DFT results

Crystal  Symmetry  Case  Functional  Remark  Highest phonon wavenumber at q = 0 (without LO–TO splitting) [cm^-1]  lab value
Pb$_{2}$InTaO$_{6}$  P4/mmm  -  MACE-MPA-0 (machine-learned potential)  without LO-TO splitting  738  -
MgBeSi$_{2}$As$_{4}$  I$\bar{4}$  -  PET-MAD-S 1.6 (machine-learned potential)  without LO-TO splitting  485  -
TeSe$_{3}$O$_{8}$  Ama2  -3% [010] uniaxial strain  r²SCAN+D3(BJ)  without LO-TO splitting  910  -
SrLiBi  P$\bar{6}$m2  -  DFT-HSE06  without LO-TO splitting  364  -
rock-salt BaO  Fm-3m  +2.4% biaxial strain in the (001) plane  DFT-PBEsol  without LO-TO splitting  139  unstrained BaO (Fm-3m): highest zone-centre phonon = 146 cm⁻¹ (infrared TO mode)
LaAgCdP2  P3m1  -  PET-OMat-S (machine-learned potential)  without LO-TO splitting  268  -
ordered HgSe$_{0.75}$Te$_{0.25}$  Cm  -  Stillinger-Weber (force field)  without LO-TO splitting  211  -
InNiF6  R-3  -  DFT-PBEsol  doubtful; without LO-TO splitting  572  -